{"formula": "Cd3S2Se4Zn3", "sg": "No. 6", "case": "neutral V_Zn center (site 2 of 3), vs. pure elements, 24 atoms/cell", "xc": "optB88-vdW", "remark": "doubtful: it includes the strain energy of another functional's geometry", "formation energy [eV]": 3.04}
{"formula": "Cl6GeKV", "sg": "No. 149", "case": "neutral K_i center, vs. pure elements, 27 atoms/cell", "xc": "WC", "remark": "doubtful: it includes the strain energy of another functional's geometry", "formation energy [eV]": -2.02}
{"formula": "B2 AlPd", "sg": "No. 221", "case": "Ga_Al center, substituted fraction x = 1/16", "xc": "r²SCAN", "lattice constant a [Å]": 3.053, "mean distance from the doped site to its 8 nearest neighbours [Å]": 2.656, "change in volume per atom [%]": 0.106}
{"formula": "potassium cyanide(010) slab", "sg": "No. 9", "case": "film 6.5 angstroms in thickness", "xc": "HSE06", "ionization energy [eV]": 6.96}
{"formula": "FeRhS4", "sg": "P21/c", "case": "(010) surface, 8.2 Å film", "xc": "HSE06", "remark": "doubtful: it includes the strain energy of another functional's geometry", "surface energy [J/m2]": 0.48}
{"formula": "Al2Ru", "sg": "No. 139", "case": "Ni_Al center, substituted fraction x = 1/18", "xc": "HSE06", "remark": "doubtful: it includes the strain energy of another functional's geometry", "substitution energy [eV]": 1.65}
{"formula": "ZrSb", "sg": "Cmcm", "case": "neutral Zr vacancy (10-fold site), 36-atom cell", "xc": "r2SCAN+D3(BJ)-ATM", "density of states within about 0.4 eV of the Fermi level [states/eV per atom]": 0.594}
{"formula": "NbWCl8", "sg": "C2", "xc": "r2SCAN+D3(BJ)", "density [g/cm³]": 3.959, "mean distance to the nearest neighbour [Å]": 2.348, "lattice constant a [Å]": 11.72, "lattice constant b [Å]": 6.621, "lattice constant c [Å]": 8.123, "β of the conventional cell [°]": 131.8}
{"formula": "stannite Cu2HgSe4Sn", "expt.": "volume 24.25 Å³/atom (diffraction)", "xc": "SOGGA", "volume [Å³/atom]": 23.9}
{"formula": "elemental gallium-III(110) slab", "sg": "No. 139", "case": "film 18.0 angstroms in thickness", "expt.": "Ga (Cmce): work function 4.1 eV", "xc": "PBEsol", "work function [eV]": 4.30}
{"formula": "SrIrSi", "sg": "P213", "case": "As substituting for Si, 1 in 8", "xc": "PBEsol", "substitution energy [eV]": -0.27}
{"formula": "Cu4La4OS7", "sg": "No. 160", "xc": "PBEsol0", "median energy of the optical transitions [eV]": 6.869}
{"formula": "Cl4CsCu2Tl", "sg": "No. 23", "xc": "PBEsol", "calculated band gap [eV]": 2.78}
{"formula": "MoP4TaW2", "sg": "No. 156", "case": "B_P center (next to 3 Mo and 3 W), substituted fraction x = 1/16", "xc": "HISS", "density of states within about 0.4 eV of the Fermi level [states/eV per atom]": 0.313}
{"formula": "Ir2NiSc3", "sg": "No. 164", "case": "Co_Ir center (site 2 of 3), substituted fraction x = 1/12", "xc": "r2SCAN+rVV10", "density of states within about 0.4 eV of the Fermi level [states/eV per atom]": 0.478}
{"formula": "Ag4Cu(110) slab", "sg": "No. 15", "case": "film 8.7 angstroms in thickness", "xc": "HSE06", "work function [eV]": 4.12}
{"formula": "Sr2Pd3InSn4", "sg": "P-4m2", "case": "neutral Pd-on-Sn antisite (site 3 of 3), 30-atom cell", "xc": "r²SCAN", "mean outward shift of the defect site's first shell of neighbours [Å]": -0.096, "largest shift of a host atom [Å]": 0.480}
{"formula": "YAM (yttrium aluminium monoclinic)", "expt.": "a = 7.378, b = 10.474, c = 11.125 Å (diffraction, on the paper's own axes)", "xc": "HSE06", "lattice constant a [Å]": 7.361, "lattice constant b [Å]": 10.45, "lattice constant c [Å]": 11.13}
{"formula": "CuGe4La2Pt(010) slab", "sg": "No. 38", "case": "film 8.7 angstroms in thickness", "xc": "r²SCAN", "work function [eV]": 3.77}
{"formula": "H2IRbSe", "sg": "No. 51", "xc": "LDA", "calculated widest gap near the Fermi level [eV]": 3.330, "calculated gap between filled and empty levels [eV]": 3.330}
{"formula": "scrutinyite (plumbic oxide)", "case": "Ni_Pb center, substituted fraction x = 1/8", "xc": "PBEsol", "substitution energy [eV]": 1.79}
{"formula": "D024 Pd3Zr", "sg": "No. 194", "xc": "v2-sregTM", "calculated band gap [eV]": 0.00}
{"formula": "CaCrF5", "sg": "No. 15", "case": "Br_F center (site 2 of 3), substituted fraction x = 1/20", "xc": "r²SCAN", "net spin moment of the cell [μB]": 12, "largest spin moment on one atom [μB]": 2.525}
{"formula": "Ir2PdY3", "sg": "No. 12", "case": "Pt_Pd center, substituted fraction x = 1/4", "xc": "TM", "remark": "doubtful: it includes the strain energy of another functional's geometry", "substitution energy [eV]": -0.50}
{"formula": "CdSSe5Zn5", "sg": "No. 8", "case": "neutral V_Se center (site 2 of 5), vs. pure elements, 36 atoms/cell", "xc": "r²SCAN", "formation energy [eV]": 3.19}
{"formula": "AgC2N2H4S", "sg": "P-1", "case": "neutral H vacancy (site 1 of 4), 60-atom cell", "xc": "HSE06", "calculated widest gap near the Fermi level [eV]": 2.624, "calculated gap between filled and empty levels [eV]": 1.667, "net spin moment of the cell [μB]": 1, "largest spin moment on one atom [μB]": 0.267}
{"formula": "Pd8AgZn2", "sg": "C2/m", "case": "(100) surface, 13.1 Å film", "xc": "HSE06", "remark": "doubtful: it includes the strain energy of another functional's geometry", "surface energy [J/m2]": 1.53}
{"formula": "Ag3NbSe2Te2", "sg": "No. 35", "case": "neutral Ag_Nb center, supercell of 32 atoms", "xc": "r²SCAN", "remark": "doubtful: the moment doesn't fit the electron count, so bands are partly filled on this k-mesh", "calculated widest gap near the Fermi level [eV]": 0.974, "calculated gap between filled and empty levels [eV]": 0.000}
{"formula": "Ti2TaW2N5", "sg": "P3m1", "case": "C substituting for N (next to 3 Ta and 3 Ti), 1 in 20", "xc": "r²SCAN", "substitution energy [eV]": 1.90}
{"formula": "magnesium boronitride", "sg": "No. 194", "case": "P_N center (5-fold site), substituted fraction x = 1/24", "xc": "HSE06", "calculated widest gap near the Fermi level [eV]": 1.704, "calculated gap between filled and empty levels [eV]": 1.704}
{"formula": "S8VZr3", "sg": "No. 166", "case": "two-dimensional structure, number of layers: 1", "xc": "HSE06+D3(BJ)", "remark": "doubtful", "calculated band gap [eV]": 1.12}
{"formula": "Cl6NaRb2Rh(10-10) slab", "sg": "No. 164", "case": "film 12.0 angstroms in thickness", "xc": "HSE06", "surface energy [J/m2]": 0.10}